Simulation summary

With DFT-PBEsol, we obtain for Sc3In3YN7 in R3m, #160 a hole mass (harmonic mean over directions) of 0.434 m_e, a shear modulus (Hill average) of 107.1 GPa, a Young's modulus (Hill average) of 270.7 GPa, an elastic constant C11 of 370.1 GPa and an elastic constant C12 of 113.9 GPa.

Calculations on ZrSn2S6 in R-3 with RS-DDH yield a calculated smallest direct gap of 1.817 eV.

With DFT-PBEsol, we obtain for BaSr2NiO4 in C2/c, #15 a shear modulus (Hill average) of 43.31 GPa, a Young's modulus (Hill average) of 111.4 GPa, a highest zone-centre vibration of the computed cell of 624.8 cm⁻¹, a largest spin moment on one atom of 1.233 μB, an energy of mixing from Ba3NiO4 and Sr3NiO4 in the R-3c structure of 16.68 meV/atom and a Poisson's ratio (Hill average) of 0.286.

With DFT-PBEsol, we obtain for Pt5Li in C2/m, #12 a lowest optical phonon at the zone centre (negative if imaginary) of 76.30 cm⁻¹.

Calculations on Ca4BiSeSI in I-4m2, #119 with DFT (LDA) yield a mean electron effective mass of 0.25 electron masses.

With r²SCAN+D3(BJ), we obtain for MgSc2SiN4 in I-42m, #121 a lowest optical phonon at the zone centre (negative if imaginary) of 256.4 cm⁻¹, a mean electronic relative permittivity of 5.357, a long-wavelength refractive index (mean over directions) of 2.315 and a birefringence (extraordinary less ordinary index) of 0.033.

With r²SCAN+D3(BJ), we obtain for zirconium triselenide in P2_1/m, #11 a volume of 24.0 Å³ per atom. As measured, it has a volume of 23.74 Å³/atom (diffraction).

Calculations on Sc2PAs in R-3m, #166 with DFT-PBEsol yield a bulk modulus of 98 GPa.

With DFT-HSE06, we obtain for TaNi2Ag in P4/mmm (on the lattice of VNi2Ag) (remark: without LO-TO splitting) a highest zone-center phonon frequency of 275 cm⁻¹.

With DFT-PBEsol, we obtain for GaAl2B2N5 in R3m, #160 ((0001)-plane biaxial strain: -2.25%, cell clamped out of plane) a mean distance to the nearest neighbour of 1.672 Å, a shortest distance from N to its first shell of neighbours of 1.497 Å and a longest distance from N to its first shell of neighbours of 1.916 Å.

Calculations on Ge5SSe2Te2 in R3m with DFT-r2SCAN yield a formation energy of -0.10 eV per atom.

Calculations on Mg2Zn3Te5 in I-4m2, #119 (uniaxial strain ∥ [110]: +0.75%) with DFT-PBEsol yield an energy relative to the unstrained cell of 0.161 meV/atom and a uniaxial stress, positive in tension of 0.232 GPa.

With DFT-PBEsol, we obtain for CdY2PbO6 in R3, #146 (remark: doubtful) a hole mass (harmonic mean over directions) of 2.219 m_e.

With DFT-HSE06, we obtain for Mo2BSi in P6_3/mmc, #194 a density of states within about 0.2 eV of the Fermi level of 0.336 states/eV per atom.

With DFT-r2SCAN, we obtain for LaYMn2Ru2P4 in C222 a formation energy of -0.96 eV per atom.

Calculations on Cd3Mg2Te5 in I-4m2, #119 with PET-OMAD-S (machine-learned potential) yield a volume of 33.9 Å³ per atom.

Calculations on Mg2Hg2Zn3Te7 in R3m, #160 with DFT-HSE06 yield a calculated smallest direct gap of 1.247 eV.

Calculations on ScIn2AlN4 in Cmmm with DFT (LDA) yield a volume of 11.0 Å³ per atom.

Calculations on LuAP in R32, #155 with DFT-r2SCAN yield a lowest optical phonon at the zone centre (negative if imaginary) of 141.4 cm⁻¹, a mean lattice thermal conductivity at 300 K of 4.967 W/(m K), a lattice thermal conductivity across the c axis at 300 K of 5.198 W/(m K), a lattice thermal conductivity along the c axis at 300 K of 4.506 W/(m K) and a mean lattice thermal conductivity at 300 K with a single isotope of each element of 4.968 W/(m K). In the lab, LuAlO3 (perovskite, Pnma) shows a thermal conductivity of 11 W/(m K) (single crystal, undoped, approximate literature average) and a thermal conductivity of 11 W/(m K) (single crystal, 298 K, undoped, approximate average of literature data).

Calculations on RbKLiAs in P2_1/m, #11 with rev-vdW-DF2 yield a formation energy of -0.48 eV per atom.

With DFT (LDA), we obtain for TiIrRhPt in Pmmm, #47 (uniaxial strain ∥ [100]: -1.5%) a density of states within about 0.2 eV of the Fermi level of 0.486 states/eV per atom and a mean Fermi velocity of 5.397 10⁵ m/s.

With DFT-PBEsol, we obtain for AgAl3As2Te2 in P-4m2, #115 ((100)-plane biaxial strain: +1.6%, cell clamped out of plane) (remark: without LO-TO splitting) a highest zone-center phonon frequency of 359 cm⁻¹.

With DFT-r2SCAN, we obtain for Sn6S3Te2Se in Cm, #8 an elastic Debye temperature of 168.5 K.

With HSE03+SOC, we obtain for Pb4CdS3Se2 in R3m, #160 a volume of 26.5 Å³ per atom.

Calculations on Hf4N4AtBr3 in Fmm2 with rVV10 yield a bulk modulus of 44 GPa.

Calculations on TlMgBiBr6 in P312, #149 with DFT (LDA) yield a mean electron effective mass of 0.83 electron masses.

With rSCAN, we obtain for Mg3ZnO4 in R-3m a calculated smallest direct gap of 4.175 eV.

Calculations on GeSb3 in R-3m with DFT-HSE06 yield a volume of 28.4 Å³ per atom.

With DFT-HSE06, we obtain for B1 zinc oxide (uniaxial strain ∥ [111]: -1.5%) a calculated band gap of 2.76 eV. When unstrained ZnO (P63mc) is measured, the band gap is 3.2 eV (bulk).

Calculations on MgSnPAs in I212121 with HSEsol yield a calculated band gap of 1.58 eV.

Calculations on SrRu2GeAs in I4mm, #107 (under biaxial strain of +3% in the (001) plane) with PET-OMat-S (machine-learned potential) yield a volume of 20.4 Å³ per atom.

Calculations on MnAgAu2S4 in I-42m, #121 with DFT (LDA) yield a net magnetic moment of 0.23 μB per atom.